Calculated properties

| compound | space group | system | functional | remark | result | observed |
|---|---|---|---|---|---|---|
| Fe2OCl4 | P-1, #2 | - | r2SCANh | - | E_f -1.30 eV/atom | - |
| EuIBr | Pnma, #62 | - | r2SCAN+rVV10 | - | incompressibility 35 GPa | - |
| BaNiSi2O6 | I4/mmm, #139 | - | r2SCAN+U | - | magnetization M 0.00 μB/atom | - |
| Hf2TiI6 | R-3m, #166 | - | r2SCAN+rVV10 | - | E_f -0.81 eV/atom | - |
| Er6AcIr2Po2 | Imm2, #44 | element: F | r2SCAN | 4f levels left out | calculated bandgap of the F-filled structure 0.00 eV | - |
| full-Heusler Ru2TiSi | - | - | PBE | - | incompressibility 246 GPa | - |
| LaOS | Cmce, #64 | - | r2SCAN | - | crystal density 5.29 g/cc; energy relative to competing phases -2 meV/atom; cohesive energy of the solid 6.14 eV/atom | - |
| BaPb2TeO6 | Cm, #8 | - | r2SCANh | - | calculated band gap 3.26 eV | - |
| CrVO5 | P4/nmm, #129 | - | r2SCAN+U | - | V/N 13.2 Å^3/atom | - |
| CuFeO2 | P4_1, #76 | - | r2SCAN | - | V/N 13.9 Å^3/atom | CuFeO2 (R-3m): volume = 11.41 Å³/atom (diffraction) |
| Li6NiCl8 | Fm-3m, #225 | - | r2SCAN+U | - | site magnetic moment (max.) 1.68 μ_B; magnetisation μ0M 0.00 T; energy gain of the FM state over the most stable alternative spin configuration -2 meV per magnetic atom | - |
| Sr2ZnWO6 | C2/m | - | r2SCAN | - | magnetization M 0.00 μB/atom | - |